Computed values

| Crystal | Symmetry | System | Functional | Result | expt. |
|---|---|---|---|---|---|
| W4TiN5 | I4/m | at 3 GPa | GGA-PBEsol | volume 10.0 Å³ per atom | - |
| Al₂NP | P3m1 | at 20 GPa | r2SCAN meta-GGA | lowest zone-centre optic mode frequency (negative when imaginary) 49.35 1/cm | - |
| Pt₃Cd₃In₂ intermetallic | Pmm2 | -0.5% uniaxial strain parallel to [010] | GGA-PBE | volume 18.9 Å³ per atom | - |
| face-centered cubic Au | - | - | GGA-PBEsol | volume 17.0 Å³ per atom | volume 16.88 Å³/atom (293 K, diffraction) |
| NaLiTa2Se6 | R3 | - | MACE-MPA-0 (machine-learned potential) | formation enthalpy -0.71 eV/atom | - |
| B₄AlNAs₄ | R3m | - | GFN1-xTB (tight binding) | calculated VBM–CBM gap 1.07 eV | - |
| tin tungsten oxide (SnWO₅) | I4mm | at 10 GPa | SevenNet-0 (machine-learned potential) | volume 17.1 Å³ per atom | - |
| indium selenide (InSe) | - | two-dimensional (2D) nanosheet | GGA-PBEsol | unit-cell parameter a 4.003 angstrom; b lattice parameter 11.04 angstrom; average nearest-neighbor distance 2.644 angstrom; thickness between the outermost atoms 3.376 angstrom | - |
| GeSi₂N₄ | Pm | under biaxial strain of -1.2% in the (100) plane | GFN1-xTB (tight binding) | conduction-band effective mass 1.23 m_0 | - |
| Zr5SiN8 | F-43m | - | GGA-PBE | m_h* (harmonic average over directions) 0.751 m_0; Hill shear modulus 79.17 GPa; E_VRH 210.9 GPa; elastic tensor component C44 70.54 GPa; transverse sound velocity v_t of the polycrystalline aggregate 3.791 km s⁻¹ | - |
| ordered Si₁.₅Ge₁.₅N₄ | P-6 | - | r2SCAN meta-GGA | mass per unit volume 4.338 g/cm³; average nearest-neighbor distance 1.761 angstrom; unit-cell parameter a 7.824 angstrom; lattice parameter c 2.991 angstrom; mean Si-site bond distance (CN = 4) 1.742 angstrom | - |
| KNaH₂Te₂ | Pm | - | GGA-PBE | calculated lowest direct band-gap energy E_dir 2.158 eV | - |
| Be | P63/mmc | - | SevenNet-l3i5 (machine-learned potential) | Hill shear modulus 61.85 GPa; E_VRH 160.9 GPa; elastic tensor component C11 227.2 GPa; elastic tensor component C12 124.7 GPa; elastic tensor component C13 76.99 GPa; elastic tensor component C33 210.5 GPa | shear modulus 138 GPa (polycrystal, structural-grade sheet), Young's modulus 293 GPa (polycrystal, commercial sheet), C11 293.6 GPa (single crystal, 300 K), C12 26.7 GPa (hcp, single crystal, 298 K), C13 14 GPa (single crystal, 300 K), C33 340.8 GPa (hexagonal) |
| tantalum tungsten selenide (TaWSe₄) | P-6m2 | +1.5% equibiaxial strain in (0001), other strain components zero | GGA-PBE | DOS near E_F (about ±0.2 eV) 0.432 states/eV per atom | - |
| Na2Be3S4 | P-6m2 | +1.2% biaxial strain in the (0001) plane | GGA-PBE | conduction-band effective mass 0.60 m_0 | - |
| β-GaAlO3 | C2/m | - | GGA-PBE | m_h* (harmonic average over directions) 4.553 m_0 | - |